We ran PBEsol+D3 on a neutral As vacancy defect in InAsO4 (Cmcm, #63) (36-atom host supercell) and found that its theoretical gap between the highest occupied and lowest unoccupied levels is 0.329 eV.

When a neutral Au-on-Rh antisite in AuRhO2 (P63/mmc, #194) (32-atom cell, μi = μi(pure element)) is calculated with DFT (PBEsol) (remark: doubtful), the formation energy E_f is 3.12 eV.

We ran HSE06 hybrid DFT on a neutral Zr vacancy defect in NaBiZr2O6 (C2/m, #12) (30-atom cell, μi = μi(pure element)) and found that its formation energy E_f is 11.12 eV.

We ran DFT (PBEsol) on the (010) K2LiInAs2 surface (Cmce, #64) (film thickness 7.8 Å) and found that its surface energy is 0.14 J/m².

We ran HISS on the (001) surface of LaVO4 (I41/a) (8.9 Å film) and found that its theoretical minimum direct energy gap is 5.292 eV.

When Na on the Cs site in CsK2Au3Sb2 (R-3m, #166) (1 of 4 replaced) is calculated with v2-sregTM, the theoretical widest band gap in the vicinity of the Fermi level is 1.068 eV and the theoretical gap between the highest occupied and lowest unoccupied levels is 1.068 eV.

We ran optB86b-vdW on the (100) surface of YbNi2Si2 (I4/mmm) (7.8 Å film) (remark: doubtful: it includes the strain energy of another functional's geometry) and found that its surface energy is 1.68 J/m².

Experiment gives MoTe2 (P63/mmc) an ionisation energy of 4.9 eV ((0001) face, photoemission). We ran HISS on an atomically thin sheet of MoTe2 (P63mc, #186) (3L) (remark: doubtful) and found that its ionization energy is 5.26 eV.

In the lab, CeSbTe (Pnma) shows a volume of 30.15 Å³/atom (diffraction). When CeSbTe (P4/nmm, #129) is calculated with SevenNet-0 (machine-learned potential), the cell volume per atom is 29.8 Å^3/atom.

When the (100) In5GaAs2Sb4 surface (C2, #5) (film thickness 13.4 Å) is calculated with HISS, the electron affinity χ is 4.14 eV.

When V2Mo2Al3 (R-3m, #166) is calculated with SCAN+rVV10, the electronic DOS in a window of about ±0.2 eV centered on the Fermi energy is 0.765 states/eV per atom.

When LaPTe (Pnma, #62) is calculated with DFT-LDA (remark: doubtful: it includes the strain energy of another functional's geometry), the ΔHf is -1.24 eV atom⁻¹.